{"formula": "NbVF6", "sg": "P-1", "xc": "r2SCAN+U", "mean Bader charge on niobium atoms [e]": 2.70, "mean Bader charge on vanadium atoms [e]": 1.73, "mean Bader charge on fluorine atoms [e]": -0.74}
{"formula": "MgCo2SbO6", "sg": "R3", "xc": "r2SCAN+U shifted to the HSE06 gap", "ordinary refractive index at 589 nm": 2.16, "c-axis refractive index at 589 nm": 2.09}
{"formula": "Ca3Ag4In7 intermetallic", "sg": "C2/m", "xc": "r²SCAN", "Ag 4d electron count per atom (filled states)": 9.8, "Ag 4d-band center vs. E_F (occupied states) [eV]": -5.34, "In 5s electron count per atom (filled states)": 1.3, "In 5s-band center vs. E_F (occupied states) [eV]": -5.60, "In 5p electron count per atom (filled states)": 2.5, "In 5p-band center vs. E_F (occupied states) [eV]": -2.76}
{"formula": "MgNiCu2 intermetallic", "sg": "I4/mmm", "xc": "r²SCAN", "N(E_F) [per eV per atom]": 0.40}
{"formula": "C26H16N2S2", "sg": "P-1", "xc": "HSE06", "theoretical min. direct gap [eV]": 2.18, "theoretical band gap with SOC [eV]": 2.18}
{"formula": "Hf6P2S", "sg": "C2/m", "xc": "r²SCAN", "mean atoms-in-molecules (AIM) basin volume for Hf [Å^3]": 17.4, "mean atoms-in-molecules (AIM) basin volume for P [Å^3]": 21.5, "mean atoms-in-molecules (AIM) basin volume for S [Å^3]": 19.2}
{"formula": "TiNbMoPd intermetallic", "sg": "P4mm", "xc": "r²SCAN", "Ti 3d electron count per atom (filled states)": 2.8, "Ti 3d-band center vs. E_F (occupied states) [eV]": -1.98, "Nb 4d electron count per atom (filled states)": 4.1, "Nb 4d-band center vs. E_F (occupied states) [eV]": -2.53, "Mo 4d electron count per atom (filled states)": 5.4, "Mo 4d-band center vs. E_F (occupied states) [eV]": -2.17}
{"formula": "Sc4Ir3Pd intermetallic", "sg": "P4/mmm", "xc": "r²SCAN", "shortest Sc–Ir bond length [Å]": 2.77, "shortest Sc–Pd bond length [Å]": 2.86}
{"formula": "Pt3Zn2Ga intermetallic", "sg": "Cmmm", "xc": "r²SCAN", "hyperbolic window width [eV]": 0.00, "average interband ε₂ between 800 and 2500 nm": 13}
{"formula": "HfRu2Al10 intermetallic", "sg": "Cmcm", "xc": "r²SCAN", "imaginary part of the interband dielectric function at 3 eV": 20, "imaginary part of the interband dielectric function at 5 eV": 14}
{"formula": "YScRu2", "sg": "Fm-3m", "xc": "r²SCAN", "V/N [Å³ per atom]": 17.8}
{"formula": "MnTa4Se8 (manganese tantalum selenide)", "sg": "F-43m", "xc": "r²SCAN", "magnitude of the Mn spin magnetic moment with spin-orbit coupling [μB]": 4.19}
{"formula": "Ca5NbN5 (calcium niobium nitride)", "sg": "Pbcm", "xc": "r2SCAN shifted to the HSE06 gap", "refractive index n_a at 589 nm": 2.48, "b-axis refractive index at 589 nm": 2.53, "c-axis refractive index at 589 nm": 2.49}
{"formula": "AcHS", "sg": "P6_3/mmc", "xc": "HSE06", "theoretical min. direct gap [eV]": 3.56, "theoretical band gap with SOC [eV]": 3.30, "theoretical minimum direct band gap with spin-orbit coupling [eV]": 3.56}
{"formula": "Sr2RuCuN (strontium ruthenium copper nitride)", "sg": "P4/mmm", "xc": "r²SCAN", "Sr-site V_zz [×10²¹ V/m²]": -10.5, "Sr quadrupolar asymmetry parameter η_Q": 0.39, "Sr quadrupolar coupling magnitude [MHz]": 77.6, "highest pure quadrupole resonance frequency of strontium [MHz]": 12.8, "Ru-site V_zz [×10²¹ V/m²]": -22.0, "Ru quadrupolar asymmetry parameter η_Q": 0.00}
{"formula": "KMnP2Se7", "sg": "P1", "xc": "r2SCAN+rVV10", "K-site V_zz [×10²¹ V/m²]": -1.07, "K quadrupolar asymmetry parameter η_Q": 0.24, "K quadrupolar coupling magnitude [MHz]": 1.56, "highest pure quadrupole resonance frequency of potassium [MHz]": 0.790, "Mn-site V_zz [×10²¹ V/m²]": 1.14, "Mn quadrupolar asymmetry parameter η_Q": 0.17}
{"formula": "CaCr2O4", "sg": "Fd-3m", "xc": "r2SCAN+U", "mean Bader charge on calcium atoms [e]": 1.56, "mean Bader charge on chromium atoms [e]": 1.85, "mean Bader charge on oxygen atoms [e]": -1.31}
{"formula": "Ca7Ga3N2 (calcium gallium nitride)", "sg": "Cmmm", "xc": "r²SCAN", "elastic stiffness C44 [GPa]": 36.4, "elastic stiffness C55 [GPa]": 43.3, "elastic stiffness C66 [GPa]": 39.2}
{"formula": "Yb2PdWO6 (ytterbium palladium tungsten oxide)", "sg": "C2/m", "xc": "HSE06", "theoretical energy gap for one spin direction [eV]": 2.16}
{"formula": "VFe2Pt intermetallic", "sg": "P4/mmm", "xc": "r²SCAN", "magnitude of the V spin magnetic moment with spin-orbit coupling [μB]": 2.01, "magnitude of the Fe spin magnetic moment with spin-orbit coupling [μB]": 2.68, "net spin magnetic moment including spin–orbit interaction [μB per formula unit]": 2.87}
{"formula": "CrTe2I", "sg": "C2/m", "xc": "r2SCAN+rVV10", "density-of-states mass m_d* for holes [m₀]": 0.45, "effective density of states for holes at T = 300 K [cm⁻³]": 7.5e+18, "spacing between the uppermost valence band and the next one of like spin [eV]": 0.25}
{"formula": "CaCu intermetallic", "sg": "Cmcm", "xc": "r²SCAN", "remark": "metallic, and in good metals electrons carry most of the heat", "Wiedemann–Franz electronic thermal conductivity at 300 K [W m⁻¹ K⁻¹]": 79, "K/G": 2.00, "longitudinal acoustic velocity [km/s]": 4.27, "sound velocity v_T (shear mode) [km/s]": 2.34, "mean acoustic wave velocity [km/s]": 2.61, "θ_D [K]": 271, "minimum lattice thermal conductivity [W m⁻¹ K⁻¹]": 0.60}
{"formula": "Cu3TaS4", "sg": "Pmn21", "xc": "HSE06", "theoretical energy band gap [eV]": 1.82, "expt.": "Cu3TaS4 (P-43m): band gap 2.75 eV (powder, optical measurement)"}
{"formula": "NiGaIO6", "sg": "P-31c", "xc": "r²SCAN", "Neel temperature [K]": 36, "mean-field transition temperature T_MF [K]": 46, "paramagnetic Curie temperature θ_p [K]": -40, "bandwidth of spin-wave excitations [meV]": 12, "fastest spin-wave speed [km/s]": 7.5}